How well do first-principles methods describe LuCu5 (F-43m)?

### Formation energy
| source | value | notes |
|---|---|---|
| expt. | -113 kJ/mol, or -0.195 eV per atom | formation enthalpy, give or take 0.02, by direct synthesis calorimetry |
| expt. | -112.8 kJ/mol, or -0.1948 eV/atom | formation enthalpy, powder, direct synthesis calorimetry |
| r²SCAN+SOC | -0.191 eV/atom | calculated |
| DFT-PBEsol | -0.184 eV/atom | calculated |
| PET-MAD-S 1.6 (machine-learned potential) | -0.18 eV/atom | calculated |
| DFT-HSE06 | -0.17 eV/atom | calculated |
| r²SCAN-L | -0.18 eV/atom | calculated |
| DFT-r2SCAN | -0.186 eV/atom | calculated |
| LDA+SOC | -0.191 eV/atom | calculated |

### Lattice constant a
| source | value | notes |
|---|---|---|
| expt. | 6.97 Å | powder |
| DFT-r2SCAN | 6.905 Å | calculated |
| DFT-PBEsol | 6.892 Å | calculated |
| DFT-PBE | 6.996 Å | calculated |